Calculated properties

When HfZr2CN2 (P-3m1, trigonal) is calculated with PET-OMat-S (machine-learned potential), the lowest ω_opt(Γ) (< 0 if imaginary) is 101.2 cm-1. We ran PBE+D3(BJ) on InN (sheared by +1.5% between the [11-20] and [0001] axes) (remark: without LO-TO splitting) and found that its ω_max(Γ) is 541 cm-1. In experiments on InN (F-43m), the highest zone-centre phonon is 457 cm⁻¹ (film, Raman scattering). When an atomically thin sheet of Hf3SnSe2S6 (+3% in-plane biaxial strain) is calculated with GGA-PBEsol, the calculated band gap E_g is 0.00 eV. We ran rSCAN on an atomically thin sheet of SnWS4 and found that its D(E) averaged from about 0.2 eV below to about 0.2 eV above E_F is 0.294 states/eV per atom.